DFT results

1. InGaS3 (space group R3m): BEEF-vdW calculated direct band gap 0.874 eV; vs measured: InGaS3 (P61): band gap = 2.73 eV (imaging spectroscopic ellipsometry)
2. MgSr2Br6 (space group C2/m): HSE06+D3(BJ) calculated direct band gap 4.516 eV
3. Al2ScLaO6 (space group P4/mmm): B3LYP calculated direct band gap 3.995 eV
4. BiCuO2 (space group Pma2): PBEsol calculated direct band gap 1.073 eV